Calculations on Bi₃SbSe₂Te₄ (R3m, No. 160) ([11̄00] axis strained by +1.5%, remaining dimensions unchanged) with PET-OMat-S+D3(BJ) (machine-learned potential) (remark: without LO-TO splitting) yield a highest Γ-point phonon frequency of 165 cm⁻¹.
Calculations on ordered Mg₀.₇₅Cd₀.₂₅Ge₂ (R3̄m, No. 166) with PBEsol+D3(BJ) yield a theoretical energy band gap of 0.00 eV.
With PBEsol+D3(BJ), we obtain for SrCaSnO4 (Pmc21) an enthalpy of mixing ΔH_mix from the Pbam end members Ca₂SnO₄ and Sr₂SnO₄ of 9.266 meV per atom.
With r2SCAN+D3(BJ), we obtain for GeSbSe3 (R-3) (+0.5% uniaxial strain along [1-100]) a strain energy of 0.127 meV per atom and a uniaxial stress σ (positive in tension) of 0.299 GPa.
With hybrid DFT (HSE06), we obtain for wurtzite aluminum monophosphide (P6₃mc, No. 186) (+2% equibiaxial strain in (0001)) a theoretical Eg^dir of 2.871 eV. In the lab, unstrained AlP (zincblende, F-43m) shows a smallest direct gap of 3.63 eV (4 K, optical).
With PET-OMat-S (machine-learned potential), we obtain for BaPt (R3̄m, No. 166) an elastic stiffness c11 of 55.67 GPa, an elastic stiffness c12 of 23.62 GPa, an elastic stiffness c13 of -0.21 GPa, an elastic stiffness c33 of -0.34 GPa and an elastic stiffness c44 of -0.18 GPa.
Calculations on LiGaSSe (I2₁2₁2₁, No. 24) (-3% equibiaxial strain in (010)) with SevenNet-0 (machine-learned potential) yield a minimum optical phonon frequency ω_min at the Γ point (imaginary modes negative) of 81.38 cm⁻¹.
Calculations on SnSi₅ (I4̄m2, No. 119) with GFN1-xTB (tight binding) yield a minimum optical phonon frequency ω_min at the Γ point (imaginary modes negative) of 66.45 cm⁻¹.
With TM, we obtain for hexagonal MnCoGe (P6₃/mmc, No. 194) a magnetization M of 1.25 μB per atom. Measurements on it find a saturation moment per atom of 0.9267 μB (hexagonal Ni2In-type, literature measurement).
Calculations on CaMg₂Bi₂ (P3̄m1, No. 164) (+1.5% equibiaxial strain in (0001)) with DFT-PBEsol yield an atomic volume of 30.1 Å³/atom. In experiments on unstrained CaMg2Bi2 (P-3m1), the volume is 29.57 Å³/atom (173 K, diffraction).
With TASK, we obtain for NaAuF₂ (P6₃/mmc, No. 194) an effective mass of electrons of 0.90 m0.
Calculations on V4WCr (P4/mmm) with PBEsol+DMFT yield a theoretical energy band gap of 0.00 eV.